Sr2CrN3 (P-1): calculated and measured properties

### Volume
| source | value | notes |
|---|---|---|
| DFT-HSE06 | 15.44 Å³/atom | calculated |
| DFT-PBE | 15.82 Å³/atom | calculated |
| DFT-r2SCAN | 15.55 Å³/atom | calculated |
| DFT-PBEsol | 15.18 Å³/atom | calculated |
| PET-OMat-S (machine-learned potential) | 15.83 Å³/atom | calculated |
| CHGNet 0.3.0 (machine-learned potential) | 16.01 Å³/atom | calculated |
| r2SCAN+rVV10 | 15.37 Å³/atom | calculated |
| MS2 | 15.58 Å³/atom | calculated |
| measured | 15.60 Å³/atom | 173 K, diffraction |